First-principles data

Q: What does PET-OMat-S (machine-learned potential) give for L21-TiNi2Al?
A: The formation enthalpy is -0.63 eV per atom.

Task: estimate the PBE+D3 result for trigonal MgHgZnTe3 (P3m1) (-4.5% biaxial strain parallel to (0001)).
Answer: E_strain 29.87 meV per atom and average in-plane stress (tensile positive) -3.479 GPa

Q: What does PBE give for LaSbAl2O6 (R3) (on the lattice of LaSbRu2O6)?
A: The average nearest-neighbor distance is 2.050 Å and the average Al-site bond length (6 nearest neighbors) is 2.009 Å.

Q: What does GFN1-xTB (tight binding) give for NiSi2 (Fm-3m) (-1% uniaxial strain along [001]) (remark: without LO-TO splitting)?
A: The ω_max(Γ) is 200 cm-1.

Task: estimate the PBE result for NiAs-type SnCu.
Answer: product of resistivity and electron mean free path in the ab plane 8.619 10⁻¹⁶ Ω m² and ρλ product along [001] 10.19 10⁻¹⁶ Ω m²

Q: What does PBEsol give for trigonal HgZn3S2Te2 (P3m1)?
A: The lattice parameter a is 4.133 Å, the unit-cell parameter c is 27.14 Å, the mass density is 5.925 g cm⁻³ and the average nearest-neighbor distance is 2.454 Å.

Q: What does PBEsol give for antifluorite Li2Te (under an applied pressure of 1 GPa)?
A: The volume per atom is 21.4 Å3/atom.
In experiments on Li2Te (Fm-3m) at ambient pressure, the volume is 22.93 Å³/atom (diffraction).

Q: What does r2SCAN+rVV10 give for rhombohedral PbSiCTe (R3m) (under an applied pressure of 2 GPa)?
A: The lattice parameter a is 3.759 Å, the unit-cell parameter c is 24.34 Å, the mass density is 6.269 g cm⁻³, the average nearest-neighbor distance is 2.117 Å, the shortest Pb–X distance (X in the first shell) is 2.402 Å and the maximum first-shell bond length around lead is 2.402 Å.

Task: estimate the PBEsol result for cubic Te3MoO12 (Im-3m) (remark: doubtful).
Answer: average nearest-neighbor distance 1.888 Å, lattice parameter a 7.561 Å and average Te-site bond length (5 nearest neighbors) 1.892 Å

Task: estimate the PBE+D3 result for monoclinic Hg4SeTe2S (Pm) (Pm chemical order, 62% hetero-pairs).
Answer: volume per atom 31.6 Å3/atom

Q: What does PBE+D3(BJ) give for trigonal Zn2SbBr (P3m1) (lattice fixed to that of Zn2AsBr)?
A: The D(E) averaged from about 0.2 eV below to about 0.2 eV above E_F is 0.153 states/eV per atom.

Task: estimate the PBE+SOC result for orthorhombic YScAlN3 (Imm2) (-2% biaxial strain parallel to (010)).
Answer: calculated band gap 0.46 eV

Q: What does r2SCAN give for tetragonal InLiO (P4/mmm)?
A: The volume per atom is 13.3 Å3/atom.

Task: estimate the PBE result for cubic Eu3InO (Pm-3m).
Answer: largest on-site spin moment 6.589 μ_B

Task: estimate the PBE result for orthorhombic Hf2Nb3 (Fmmm) (+0.75% biaxial strain parallel to (100)).
Answer: maximum first-shell bond length around niobium 3.503 Å and out-of-plane strain ε_⊥ for the (100) orientation -1.054 %

Task: estimate the r2SCAN result for orthorhombic Fe2PtPd (Pmm2) (collinear AFM, moments changing sign from one (010) plane to the next).
Answer: net magnetization 0.05 μ_B/atom

Q: What does PBEsol give for α-quartz GeO2 (P3_221)?
A: The mass density is 4.251 g cm⁻³, the lattice parameter a is 4.987 Å and the unit-cell parameter c is 5.691 Å.
Experimentally, it has a density of 4.23 g/cm³ (trigonal, C8 type) and a = 4.97, c = 5.65 Å (low-quartz structure, hexagonal).

Q: What does PET-OMat-S (machine-learned potential) give for ZnBi2O6 (P42/mnm) (+2% biaxial strain in the (001) plane)?
A: The E_strain is 5.572 meV per atom and the average in-plane stress (tensile positive) is 3.230 GPa.

Task: estimate the PBE result for a free-standing 2D crystal of HfSSe (both in-plane lattice constants changed by +1.6%).
Answer: EA 4.92 eV

Task: estimate the PBEsol result for rhombohedral Zn2STe (R3m).
Answer: modulus of rigidity (Hill average) 27.18 GPa, VRH-averaged elastic modulus E 70.82 GPa, elastic stiffness coefficient c11 101.0 GPa, elastic stiffness coefficient c12 39.40 GPa and elastic stiffness coefficient c13 35.69 GPa

Task: estimate the LDA result for rhombohedral Hg2AsF (R3m).
Answer: mass density 10.52 g cm⁻³, average nearest-neighbor distance 2.487 Å, lattice parameter a 4.462 Å, unit-cell parameter c 13.60 Å and average F-site bond length (4 nearest neighbors) 2.656 Å

Task: estimate the PBE result for Mg2Cd3HgTe6 (Cm).
Answer: volume per atom 35.7 Å3/atom

Task: estimate the LAK result for NaWO3 (Pm-3m) (remark: doubtful).
Answer: D(E) averaged from about 0.2 eV below to about 0.2 eV above E_F 0.199 states/eV per atom

Task: estimate the HSE06@PBE result for LiNbO3-type ZnGeO3 (R3c) (-2% biaxial strain in the (10-10) plane).
Answer: calculated minimum direct band gap 3.332 eV